Computed values

compound & space group & case & functional & remark & result & experimental value \\
\hline
Co2FeAl & Fm-3m & (110) surface, 4.0 Å film & EAM (force field) & - & specific surface energy 1.61 J/m² & - \\
trigonal Zn2SeTe (11-20) surface & No. 156 & 8.4 Å thin film & PBE+D3(BJ) & doubtful: it includes the strain energy of another functional's geometry & specific surface energy 0.39 J/m² & - \\
cubic Ta6GeSi & No. 200 & Al atom occupying a Si lattice site, 1 of 4 replaced & r²SCAN & - & density of states N(E) averaged over approximately EF ± 0.4 eV 0.895 states/eV per atom & - \\
tetragonal yttrium scandium indium nitride (Y2Sc2InN5) & No. 139 & - & GGA-PBE & - & hole effective mass (harmonic mean over directions) 0.374 mₑ; isotropic shear modulus μ (Hill approximation) 117.7 GPa; Young's modulus (Voigt–Reuss–Hill average) 285.5 GPa; stiffness matrix element C11 337.0 GPa; stiffness matrix element C12 70.36 GPa & - \\
trigonal SnSi2Ge3 & No. 156 & neutral Ge vacancy defect (next to 4 Si), supercell of 24 atoms & GGA-PBE & - & average nearest-neighbor outward relaxation at the defect site -0.617 Å; largest atomic shift in the host crystal 2.067 Å & - \\
trigonal cadmium mercury zinc telluride (CdHgZn4Te6) & No. 156 & neutral Zn-on-Te antisite (site 5 of 6), supercell of 36 atoms & PBE0@PBE & doubtful: the step to a band edge, which was taken from another method's bands, may not hold here & computed max. energy gap near EF 1.407 eV; computed HOMO-LUMO gap 1.407 eV & - \\
orthorhombic MgGeCS & No. 25 & neutral S-on-Ge antisite, 32-atom cell, μi = μi(pure element) & PET-OMat-S (machine-learned potential) & - & formation enthalpy 1.82 eV & - \\
orthorhombic antimony selenide (Sb2Se3) & No. 62 & 2D sheet, N = 2 layers & DFT-LDA & - & ionization energy 5.26 eV & Sb2Se3 (orthorhombic, Pbnm setting, Pnma): ionisation energy 5.13 eV ((100) face, XPS valence band edge and secondary electron cut-off) \\
triclinic Ge5Si3 & No. 1 & neutral Si-on-Ge antisite (site 7 of 10), 32-atom supercell, Si-rich conditions & SevenNet-l3i5 (machine-learned potential) & - & formation enthalpy -0.01 eV & - \\
beta-cristobalite silica (110) surface & No. 122 & 5.3 Å thin film & HSEsol & - & computed minimum direct energy gap 5.942 eV & bulk SiO2 (P42/mnm): optical gap 8.75 eV (single crystal, 290 K, optical absorption threshold) \\
rhombohedral Sb & R-3m & Si substituting for Sb, under +1.5% of biaxial strain in the (0001) plane, 1 in 32 & PET-OMAD-S (machine-learned potential) & - & energy of substitution 0.79 eV & - \\
trigonal intermetallic Au3Cu3In2Sn & No. 156 & - & DFT-LDA & doubtful: it relaxed to a cell whose proportions differ from the given one's by over 8% & computed band-gap energy 0.00 eV & - \\
trigonal yttrium fluoride (YF3) & No. 164 & (10-10) slab, 17.0 Å thin film & GGA-PBEsol & - & ionization energy 8.97 eV & - \\
chalcopyrite zinc tin arsenide (110) surface & - & 8.3 Å thin film & GGA-PBE & doubtful: it includes the strain energy of another functional's geometry & specific surface energy 0.53 J/m² & - \\
sodalite-type magnesium oxide (001) surface & - & 9.4 Å thin film & r²SCAN & doubtful: it includes the strain energy of another functional's geometry & specific surface energy 2.40 J/m² & MgO (Fm-3m): surface energy 1.15 J/m² ((001) face, extrapolated to 0 K) \\
PbGeCSi & R3m & - & PET-OMat-S (machine-learned potential) & - & volume per atom 20.5 Å3/atom & - \\